{"formula": "MgCdSnSe2S", "sg": "#8", "xc": "AM05", "remark": "doubtful: the gap is so narrow that the bands may be inverted", "hole mass (harmonic mean over directions) [m_e]": 0.454}
{"formula": "W5Pt", "sg": "Cmmm", "xc": "DFT (r2SCAN)", "density of states within about 0.2 eV of the Fermi level [states/eV per atom]": 0.834, "shear modulus (Hill average) [GPa]": 93.40, "Young's modulus (Hill average) [GPa]": 254.8, "Poisson's ratio (Hill average)": 0.364, "longitudinal speed of sound in a polycrystal [km/s]": 4.732, "transverse speed of sound in a polycrystal [km/s]": 2.189}
{"formula": "LaTiPt2Ge2", "sg": "#164", "xc": "SevenNet-l3i5 (machine-learned potential)", "shear modulus (Hill average) [GPa]": 24.92, "Young's modulus (Hill average) [GPa]": 69.78, "elastic constant C11 [GPa]": 188.1, "elastic constant C12 [GPa]": 125.0, "elastic constant C13 [GPa]": 82.75, "elastic constant C33 [GPa]": 129.6}
{"formula": "Cu2GeS3", "sg": "#36", "xc": "DFT (LDA)", "remark": "doubtful", "hole mass (harmonic mean over directions) [m_e]": 0.242}
{"formula": "MgZrIrMn", "sg": "#216", "xc": "hybrid DFT (HSE06)", "formation energy [eV/atom]": -0.51}
{"formula": "Ru", "case": "+3% uniaxial strain along [11-20]", "measured": "unstrained Ru (P63/mmc): volume = 13.55 Å³/atom (diffraction)", "xc": "GFN1-xTB (tight binding)", "volume [Å³/atom]": 14.3}
{"formula": "Nb5Al", "sg": "#65", "xc": "hybrid DFT (HSE06)", "remark": "without LO-TO splitting", "highest zone-center phonon [cm-1]": 326}
{"formula": "CaGeS2", "sg": "#6", "xc": "SCAN+rVV10", "volume [Å³/atom]": 22.2}